Relaxed structures from a DFT study of Cl on Te's site in Bi2Te3 (R-3m)

They can include metastable forms and reference structures, such as a clean host or a free molecule. Learned potentials proposed many of the starting structures, and made any amorphous part.

A periodic cell (Bi20ClTe29, charge +1), relaxed in r2SCAN+rVV10 with forces of up to 0.15 eV/Å left:
50
Lattice="-10.9873 3.8061 0 -2.1975 6.3435 -10.4599 -2.1975 -8.8809 -10.4599" pbc="T T T"
Bi -8.796 -0.003 -18.912
Bi -13.2 -0.023 -18.825
Te -11.066 -1.283 -17.167
Te -6.645 -1.31 -17.137
Te -13.213 2.503 -17.072
Te -8.815 2.481 -17.129
Te -13.175 -2.489 -14.29
Te -4.403 -2.502 -14.26
Te -10.972 1.309 -14.267
Te -6.606 1.273 -14.264
Te -13.181 5.143 -14.262
Te -8.822 -2.538 -14.198
Bi -6.594 3.814 -12.552
Bi -13.208 7.605 -12.565
Bi -10.997 -3.794 -12.544
Bi -6.582 -3.812 -12.469
Bi -13.186 0.023 -12.523
Bi -8.82 0.018 -12.497
Bi -4.415 0.005 -12.514
Bi -10.987 3.822 -12.514
Te -8.83 -5.073 -10.46
Te -4.383 -5.098 -10.462
Te -6.605 -1.287 -10.452
Te -2.208 -1.275 -10.469
Te -8.797 2.541 -10.475
Te -4.392 2.537 -10.482
Te -6.583 6.328 -10.48
Te -11.021 6.357 -10.468
Te -11.012 -1.279 -10.45
Bi -8.822 5.058 -8.479
Bi -8.809 -2.561 -8.388
Bi -4.422 -2.559 -8.426
Bi -6.588 1.23 -8.438
Bi -2.214 1.239 -8.405
Bi -10.977 1.255 -8.433
Bi -4.418 5.042 -8.404
Bi -2.196 -6.322 -8.344
Te -2.215 -3.884 -6.664
Te -4.429 -0.055 -6.666
Te -8.799 -0.021 -6.67
Te -10.996 3.755 -6.674
Te -6.579 3.805 -6.737
Te -2.239 3.744 -6.641
Te -2.186 -1.239 -3.851
Te -6.586 -1.228 -3.811
Te -4.342 2.543 -3.772
Te -8.765 2.573 -3.803
Bi -2.196 1.277 -2.098
Bi -6.604 1.266 -2.036
Cl -0.041 -0.035 -0.142
